compound & symmetry & theory & remark & result & measured \\
\hline
TeO2 & P212121 & PBEsol & without LO-TO splitting & highest zone-center phonon 780 cm-1 & TeO2 (P43212): highest zone-centre phonon 786 cm⁻¹ (single crystal, 85 K, Raman scattering) \\
hexagonal Hg3S2Te & #186 & Stillinger-Weber (force field) & - & bulk modulus 56 GPa & - \\
rhombohedral AuCrSe2 & #160 & HSE06 & - & formation energy -0.47 eV/atom & - \\
tetragonal SnGeS4 & #82 & LDA & doubtful: it relaxed to a cell whose proportions differ from the given one's by over 8% & elastic constant C13 28.99 GPa; elastic constant C33 51.73 GPa; elastic constant C44 27.01 GPa; Poisson's ratio (Hill average) 0.254; longitudinal speed of sound in a polycrystal 3.419 km/s; transverse speed of sound in a polycrystal 1.965 km/s & - \\